Calculated properties

According to GGA-PBE, the Va(O)⁰ defect (4-fold site) in TiZr₂HfO₈ (#111) (24 atoms per supercell) has a largest displacement of a host atom of 0.127 Å. According to GGA-PBE, an ordered Ta₀.₅Nb₀.₅P(100) slab (#44) (slab thickness = 5.0 Å) has a work function Φ of 4.64 eV. According to HSE06 hybrid DFT, the S(N) defect (site 1 of 8) in Sn₃Ge₂SiN₈ (#6) (6.25% S doping) has a computed max. energy gap near EF of 0.825 eV, a computed HOMO-LUMO gap of 0.393 eV, a total spin moment per cell of 0.996 μ_B and a largest on-site spin moment of 0.189 μ_B. According to r2SCAN meta-GGA, ordered Hf₀.₅Ti₀.₅O₂ (#12) has a computed band gap of 3.19 eV. Measurements on Hf0.5Ti0.5O2 (orthorhombic, Pbcn) find an optical gap of 3.42 eV (film, annealed, indirect allowed transition, XPS Hf:Ti 0.38:0.62, optical absorption). At the HSE06@PBE level, a neutral Te-on-Se antisite (site 4 of 4) in Mo4S3Se4Te (Cm) (24-atom cell) shows a computed max. energy gap near EF of 1.051 eV and a computed HOMO-LUMO gap of 1.051 eV. According to PET-OMat-S (machine-learned potential), Al₂Au₂Pr (#129) has an E_form of -0.77 eV per atom. According to PET-OMat-S (machine-learned potential), the Va(Co)⁰ defect in fluorite-type CoSi₂ (silicon-rich, 24 atoms/cell) has an energy of formation of 1.03 eV. At the GGA-PBE level, In3GaAs4 (P-43m) shows a cell length a of 6.073 Å. According to GGA-PBEsol, a CuNiCo(010) slab (#44) (slab thickness = 3.5 Å) has a magnetic moment of 0.79 μB/atom. According to DFT-LDA, the Va(I)⁰ defect (site 3 of 6) in Cu₂AuI₃ (#156) (36 atoms per supercell) (remark: doubtful) has a total spin moment per cell of 0.004 μ_B and a largest on-site spin moment of 0.000 μ_B. According to GGA-PBE, the (110) surface of MoFePt2 (P4/mmm) (3.8 Å film) has a work function Φ of 4.53 eV. According to GGA-PBEsol, a tetragonal WO₃(100) slab (#130) (slab thickness = 10.5 Å) has an electron affinity (EA) of 7.18 eV. Measurements on WO3 (P21/c) find an electron affinity of 6.4 eV. According to GGA-PBEsol, GaSc₄InN₆ (#65) (remark: doubtful) has a directionally averaged hole effective mass (harmonic mean) of 0.479 mₑ. According to r2SCAN meta-GGA, the Va(Sn)⁰ defect (site 2 of 2) in ordered Sn₀.₇₅Ge₀.₂₅O₂ (#71) (24 atoms per supercell) has a total spin moment per cell of 4 μ_B and a largest on-site spin moment of 0.566 μ_B. According to GGA-PBE, AlCuAg₂ (#119) has an electronic DOS in a window of about ±0.2 eV centered on the Fermi energy of 0.310 states/eV per atom and an average vF of 10.17 10⁵ m/s. According to GGA-PBEsol, Si₂GeC (#115) has a mass density of 3.934 g/cm3, an avg. NN distance rNN of 2.055 Å, a mean Ge–neighbor distance (4 nearest neighbors) of 2.323 Å and a mean C–neighbor distance (4 nearest neighbors) of 1.966 Å. According to DFT-LDA, Sn substituting for Sc in calcite-type ScBO3 (R-3c) (12.5% Sn) has a total spin moment per cell of 0.951 μ_B and a largest on-site spin moment of 0.580 μ_B. At the PBE+D3(BJ) level, a neutral Sn vacancy (next to 1 Ge and 3 Sn) in GeSn7 (P-43m) (32-atom cell, Sn-rich) (remark: doubtful) shows an energy of formation of 1.63 eV. At the GGA-PBEsol level, the Cd(Ga) defect in α-Ga₂O₃ (25% Cd doping) shows a computed max. energy gap near EF of 1.914 eV and a computed HOMO-LUMO gap of 0.000 eV. In experiments on undoped Ga2O3 (α, corundum, R-3c), the band gap is 5.1 eV. According to r2SCAN meta-GGA, the Br(S) defect in a sheet of MoS₂ (sublattice concentration 1/24) (remark: doubtful) has a work function Φ of 4.47 eV. According to r2SCAN meta-GGA, Pb₂TlCsBr₆ (#31) (remark: doubtful: it includes the strain energy of another functional's geometry) has a mixing energy relative to CsPbBr₃ and TlPbBr₃ in the Pnma structure of 5.149 meV atom⁻¹. According to revPBE, a MoZrN₂(112̄0) slab (#187) (slab thickness = 5.5 Å) has an electronic DOS in a window of about ±0.2 eV centered on the Fermi energy of 0.276 states/eV per atom. According to DFT-LDA, a Ga₂InP₃(110) slab (#36) (slab thickness = 7.7 Å) has an electron affinity (EA) of 3.94 eV. At the GGA-PBEsol level, a TiTa₂C₃(101̄0) slab (#164) (slab thickness = 8.1 Å) shows an avg. NN distance rNN of 2.051 Å, a distance between the top and bottom atomic planes of the slab of 6.819 Å and a shortest interatomic distance of 2.000 Å. At the GGA-PBEsol level, TiMnO₃-I shows a largest on-site spin moment of 4.228 μ_B. In experiments on it, the ordered moment is 4.529 μB (for Mn, 5 K, neutron powder diffraction). At the GGA-PBE level, the Li(Zn) defect (site 2 of 4) in Zn₄MgSSe₄ (#160) (sublattice concentration 1/12) (remark: doubtful: it includes the strain energy of another functional's geometry) shows a substitutional energy of 0.10 eV. At the r2SCAN+rVV10 level, a Ru₂P(111) slab (#225) (slab thickness = 12.7 Å) shows a work function Φ of 4.83 eV. At the PBEsol+D3(BJ) level, the Va(O)⁰ defect (next to 4 La) in pyrochlore Sn₂La₂O₇ (44-atom supercell, referenced to the pure elements) shows an energy of formation of 7.36 eV. According to r2SCAN meta-GGA, the Va(In)⁰ defect in Sn₂InCuO₆ (#146) (40 atoms per supercell) has an electronic DOS in a window of about ±0.4 eV centered on the Fermi energy of 0.329 states/eV per atom. At the GGA-PBEsol level, WZrC₂ (#187) shows a cell length a of 3.038 Å, a unit-cell parameter c of 5.783 Å, a mass density of 10.74 g/cm3, an avg. NN distance rNN of 2.233 Å and a shortest interatomic distance of 2.191 Å. According to GGA-PBEsol, the (101) surface of Na2Au (I4/mcm) (6.6 Å film) has a work function Φ of 2.73 eV. According to r2SCAN meta-GGA, ordered Ga₀.₅Al₀.₅N (#26) has a computed band gap of 3.34 eV.